DFT results

r2SCAN+D3(BJ) predicts that In2GaTeSe2 (P3m1) (-1.6% uniaxial strain along [11-20]) has a mean atomic volume of 29.6 Å³/atom. PBEsol predicts that intermetallic SrCu$_{5}$ (F$\bar{4}$3m) has a formation energy from the elements of 0.08 eV atom⁻¹. HSE06 predicts that the magnesium cadmium telluride MgCd$_{2}$Te$_{3}$ (P3m1) has a calculated band-gap energy of 1.87 eV. WC predicts that intermetallic HfNbSn (Fmm2) has a near-Fermi-level density of states (DOS, window half-width ≈ 0.4 eV) of 0.815 states/eV per atom. HSE06 predicts that BiCdO$_{2}$I (I4mm) has a mean atomic volume of 20.9 Å³/atom. rVV10 predicts that MoW$_{2}$S$_{5}$Te (Cm) has a formation energy from the elements of -0.76 eV atom⁻¹. PET-OMat-S (machine-learned potential) predicts that Ti4MgC2P (P-6m2) has a bulk modulus B of 111 GPa. PBEsol predicts that Al4N3P (P3m1) (at 3 GPa) has a mean atomic volume of 12.2 Å³/atom. r2SCAN predicts that the indium gallium aluminum phosphide InGa$_{2}$AlP$_{4}$ (Amm2) has a calculated band-gap energy of 1.45 eV. MACE-MPA-0 (machine-learned potential) gives MgHg$_{5}$S$_{4}$Te$_{2}$ (P3m1) a lowest optical phonon frequency at Γ (imaginary shown as negative) of 17.16 1/cm. optB86b-vdW gives intermetallic Nb$_{3}$W$_{3}$AlSn (R3) a near-Fermi-level density of states (DOS, window half-width ≈ 0.2 eV) of 0.547 states/eV per atom. r2SCAN+D4 gives cadmium chloride (P$\bar{3}$m1) a calculated band-gap energy of 4.22 eV. Measurements on CdCl2 (R-3m) find a band gap of 6.4 eV (single crystal, near-normal-incidence reflectance).